## CuAl2-type Ta$_2$Ni, nickel-site arsenic, 1 of 8 replaced
r²SCAN results
DOS within ~0.4 eV of E$_F$: 0.783 states/eV per atom

## ordered Sc$_{0.25}$Ga$_{0.5}$Al$_{0.25}$N (#6), scandium-site lead, 1 of 4 replaced
rSCAN results
remark: doubtful: it includes the strain energy of another functional's geometry
energy of substitution: 6.35 eV

## iron trigallide (#136), gallium-site tellurium (3-fold site), 1 of 24 replaced
LDA results
remark: doubtful: the moment doesn't fit the electron count, so bands are partly filled on this k-mesh
M$_{tot}$ per cell: 0.878 μB
maximum site-projected spin moment: 0.309 μB

## In3Bi3Se8 (R-3m)
optB88-vdW results
DOS within ~0.4 eV of E$_F$: 0.250 states/eV per atom

## ordered Rb$_{0.5}$K$_{0.5}$InSbH (#6)
r²SCAN results
energy of mixing ΔE$_{mix}$ (reference states: KInSbH and RbInSbH, both in space group R3m): 0.486 meV per atom

## LaCrF$_6$(001) surface (#225), 8.4 Å thin film
GGA-PBEsol results
theoretical electronic band gap: 1.61 eV

## RhPdO$_2$ delafossite(10-10) surface, 3.5 Å thin film
GGA-PBEsol results
DOS within ~0.2 eV of E$_F$: 0.970 states/eV per atom

## Cu$_3$Nb$_2$O$_8$ (#2)
r²SCAN results
remark: not the ground state
cell length a: 5.184 Å
cell parameter along the b axis: 5.468 Å
unit cell dimension c: 6.038 Å
experimental value: a = 5.186, b = 5.487, c = 6.018 Å (triclinic, 300 K, neutron powder diffraction, on the paper's own axes)

## LiNi2IO6 (R3), neutral Ni-on-I antisite, 40-atom cell, from the pure elements
r²SCAN results
remark: doubtful
defect formation energy: 0.19 eV

## MgCu2O3 (Pmmn), Ir substituting for Mg, 1 in 8
r²SCAN+D3(BJ)-ATM results
remark: doubtful: it includes the strain energy of another functional's geometry
energy of substitution: 4.52 eV

## IrSn$_2$ (#225), tin-site tungsten, 1 of 16 replaced
LDA results
remark: doubtful: it includes the strain energy of another functional's geometry
energy of substitution: 0.70 eV

## Nb$_3$MoN$_4$ (#187), nitrogen-site boron (next to 6 Nb), 1 of 16 replaced
MS1 results
DOS within ~0.4 eV of E$_F$: 0.345 states/eV per atom

## Hf$_3$Fe$_4$In (#12)
HSE results
V/N: 15.0 Å^3/atom

## Sr$_2$AgGa(010) surface (#38), 4.5 Å thin film
MACE-MPA-0 (machine-learned potential) results
γ$_{surf}$: 0.46 J/m2

## Ag$_9$Cu(101) surface (#83), 6.8 Å thin film
PET-OMAD-S (machine-learned potential) results
γ$_{surf}$: 1.30 J/m2

## CmO (#225)
r²SCAN results
remark: not the ground state; doubtful
DOS within ~0.4 eV of E$_F$: 0.470 states/eV per atom
electron spin polarization in an energy window around E$_F$: -35.38 %

## ScHf$_6$N$_8$ (#225)
rVV10 results
remark: doubtful
DOS within ~0.4 eV of E$_F$: 0.172 states/eV per atom

## La$_4$Te$_7$ (#35), tellurium-site iodine (5-fold site), 1 of 21 replaced
HSE results
remark: doubtful
energy of substitution: 0.28 eV

## VPd$_5$ (#65)
PBEsol+DMFT results
max. long-lived d moment (PM state): 1.111 μB
instantaneous d-shell moment (maximum over sites): 2.171 μB
ratio of the quasiparticle effective mass to the band mass: 1.689

## Cs$_2$Ge$_3$Te$_5$(010) surface (#12), 4.3 Å thin film
r²SCAN+rVV10 results
γ$_{surf}$: 0.24 J/m2

## SrAg2Te2 (P-3m1), (10-11) surface, 14.2 Å film
N12 results
valence band maximum below the vacuum level: 4.04 eV

## potassium tantalate (#221), tantalum-site arsenic, with 12.5% arsenic
r²SCAN results
median ħω of optical transitions: 6.817 eV

## Y$_3$ZnGa$_3$Ge$_2$ (#189)
PET-OMAD-S (machine-learned potential) results
V/N: 19.5 Å^3/atom

## GaSF (#156)
rVV10 results
electron effective mass m*: 0.26 m_0

## Ba$_6$PdN (#12), neutral hydrogen interstitial, 32-site supercell
HSE results
DOS within ~0.4 eV of E$_F$: 0.764 states/eV per atom

## Al2Se3 (Imm2), (110) surface, 14.5 Å film
GGA-PBEsol results
electron affinity χ: 4.18 eV

## Hf$_2$ZrS$_4$Se$_2$ (#5), 2D slab, layer count 3
r²SCAN+D3(BJ) results
orientationally averaged effective hole mass (harmonic average): 0.273 m_0

## V3S4 (C2/m)
TM results
net magnetic moment μ: 0.28 μB/atom

## Te2As2S (P-1), sheet, 2 layers
r²SCAN+D3(BJ)-ATM results
valence band maximum below the vacuum level: 5.34 eV

## HfRh$_3$Ge$_2$(10-10) surface (#194), 11.0 Å thin film
r²SCAN+SOC results
remark: doubtful: it includes the strain energy of another functional's geometry
γ$_{surf}$: 1.91 J/m2

## RhNbO4 (P2/c)
LDA results
remark: doubtful: the gap is so narrow that the bands may be inverted
electron effective mass m*: 0.68 m_0

## Mg4WTe3O16 (C2)
GGA-PBEsol results
remark: doubtful
orientationally averaged effective hole mass (harmonic average): 8.843 m_0